First-principles data

r2SCAN+SOC run on monoclinic Hf2Ta3Si4 in P21/c finished: average volume per atom = 16 Å^3/atom
DFT-r2SCAN run on scheelite-type yttrium orthovanadate, at 3 GPa finished: average volume per atom = 12 Å^3/atom [observed: YVO4 (I41/amd) at ambient pressure: volume = 13.28 Å³/atom (diffraction)]
rVV10 run on tetragonal Fe2Ni9Pb in P4/mmm finished: average volume per atom = 12 Å^3/atom
SevenNet-l3i5 (machine-learned potential) run on ScTiTa2O8 in P2 finished: average volume per atom = 12 Å^3/atom
DFT-PBEsol run on monoclinic Ta3Ir2PdGaAlIn in Pm, -0.75% uniaxial strain along [001] finished: average volume per atom = 16 Å^3/atom
rigid-ion Morse (force field) run on tetragonal Li10Zn4O9 in P42/nmc finished: average volume per atom = 10 Å^3/atom
DFT-r2SCAN run on CdO in Fm-3m, +2% biaxial strain in the (001) plane finished: average volume per atom = 13 Å^3/atom [observed: unstrained CdO (Fm-3m): volume = 12.95 Å³/atom (diffraction)]
DFT-r2SCAN run on YbCuIn5 in P4/mmm finished: average volume per atom = 23 Å^3/atom
DFT (LDA) run on orthorhombic CdBe3S3Se in Pmm2 finished: average volume per atom = 17 Å^3/atom
SevenNet-0 (machine-learned potential) run on trigonal TaMoCN in P3m1, +0.5% biaxial strain in the (0001) plane finished: average volume per atom = 11 Å^3/atom
PBE+U run on tetragonal EuCu9Sn4 in I4/mcm finished: average volume per atom = 17 Å^3/atom
r2SCAN+rVV10 run on TiNi5 in P63/mmc finished: average volume per atom = 11 Å^3/atom
DFT-r2SCAN run on monoclinic indium niobate, +1.6% uniaxial strain along [100] finished: average volume per atom = 12 Å^3/atom [observed: unstrained InNbO4 (P2/c): volume = 11.96 Å³/atom (diffraction)]
DFT-r2SCAN run on Ru4NiCu3Al8 in Amm2, -1% biaxial strain in the (010) plane finished: average volume per atom = 13 Å^3/atom
MACE-MPA-0 (machine-learned potential) run on Rh7Sn3 in C2/m, -1.5% uniaxial strain along [010] finished: average volume per atom = 16 Å^3/atom
SOGGA run on orthorhombic NiPd8In5 in Amm2 finished: average volume per atom = 16 Å^3/atom